First-principles data

Calculations on zincblende magnesium selenide ((001) in-plane biaxial strain of +1.5%) with mBJ yield a median energy of the optical transitions of 7.319 eV.

With PBEsol, we obtain for Zr4RhCu (Cmmm, no. 65) a volume of 18.7 Å³/atom.

With PBEsol+D3(BJ), we obtain for C14H16N2S6 (P-1, no. 2) (at a pressure of 4 GPa) a theoretical band gap of 0.92 eV.

Calculations on MnCo3 (P63/mmc, no. 194) ((0001) in-plane biaxial strain of +2%, no out-of-plane cell relaxation) with r2SCAN-L yield a density of states within about 0.2 eV of the Fermi level of 1.279 states/eV per atom, a spin polarisation near the Fermi level of 57.65 % and a largest spin moment on one atom of 2.044 μB. As measured, unstrained Co0.75Mn0.25 (alloy, Fm-3m) has an ordered moment of 0.6 μB (for Co, average moment).

Calculations on PdTe (palladium monotelluride) (Fm-3m, no. 225) with HSE06 yield a density of states within about 0.2 eV of the Fermi level of 0.486 states/eV per atom, a mean Fermi velocity of 11.91 10⁵ m/s and an energy relative to the P63/mmc structure of 84.16 meV/atom.

Calculations on Sr2NaAuO4 (P4/mmm, no. 123) with r²SCAN yield a volume of 14.8 Å³/atom.

With HSE06, we obtain for SnPb2TeO4Br2 (Amm2, no. 38) ((100) in-plane biaxial strain of -2.4%) a theoretical smallest direct gap of 2.447 eV, a hole mass (harmonic mean over directions) of 0.992 m_e, an energy relative to the unstrained cell of 7.236 meV/atom and a mean in-plane stress, positive in tension of -2.492 GPa.

Calculations on BaSrGeS4 (P21/m) (-2.4% uniaxial strain along [100]) with MACE-MPA-0 (machine-learned potential) yield an energy relative to the unstrained cell of 1.678 meV/atom and a uniaxial stress, positive in tension of -0.771 GPa.